Q: What does PET-OMat-S (machine-learned potential) give for Zr2AlC MAX phase (P6_3/mmc)?
A: The average volume per atom is 17 Å³ per atom.

Q: What does PET-OMAD-S (machine-learned potential) give for GeSi2N4 (Cc)?
A: The average volume per atom is 10 Å³ per atom.

Task: estimate the PET-MAD-S 1.6 (machine-learned potential) result for antifluorite K2Te.
Answer: average volume per atom 45 Å³ per atom
In experiments on it, the volume is 46.50 Å³/atom (diffraction).

Q: What does MACE-MPA-0 (machine-learned potential) give for Cd6Sb3As (R-3m)?
A: The average volume per atom is 31 Å³ per atom.

Task: estimate the PET-OMat-S (machine-learned potential) result for Y2ZnSe4 (P3m1) (at 1.5 GPa).
Answer: average volume per atom 31 Å³ per atom

Task: estimate the Tersoff (force field) result for 4H-Ge (at 1.5 GPa).
Answer: average volume per atom 22 Å³ per atom
Experiment gives Ge (Fd-3m) at ambient pressure a volume of 22.63 Å³/atom (diffraction).

Q: What does DFT-PBE give for Al2AsSb (R3m) (at 2 GPa)?
A: The average volume per atom is 26 Å³ per atom.

Q: What does DFT (LDA) give for LaF3 (P-3m1) (at 12 GPa)?
A: The average volume per atom is 15 Å³ per atom.
In experiments on LaF3 (P-3c1) at ambient pressure, the volume is 13.74 Å³/atom (diffraction).

Task: estimate the MACE-MPA-0 (machine-learned potential) result for willemite-II Si3N4.
Answer: average volume per atom 10 Å³ per atom
Experiment gives Si3N4 (P63/m) a volume of 10.39 Å³/atom (150 K, diffraction).

Q: What does DFT-PBE give for ScInN2 (R-3m)?
A: The average volume per atom is 12 Å³ per atom.

Q: What does GFN1-xTB (tight binding) give for SnSi4Ge5 (I-4) (-1% uniaxial strain along [001])?
A: The average volume per atom is 24 Å³ per atom.

Task: estimate the DFT-PBE result for Ba2AlTaO6 (Fm-3m).
Answer: average volume per atom 13 Å³ per atom

Q: What does DFT-PBEsol give for La3Al3N2O6 (Cm) (-1.2% uniaxial strain along [001])?
A: The average volume per atom is 15 Å³ per atom.

Q: What does DFT-PBEsol give for NbZrTi2O8 (P-4m2)?
A: The average volume per atom is 10 Å³ per atom.

Task: estimate the rigid-ion Morse (force field) result for ScZnAlO4 (R3m) (-2% biaxial strain in the (0001) plane).
Answer: average volume per atom 10 Å³ per atom

Q: What does SevenNet-l3i5 (machine-learned potential) give for CdHg3Te4 (P-43m)?
A: The average volume per atom is 37 Å³ per atom.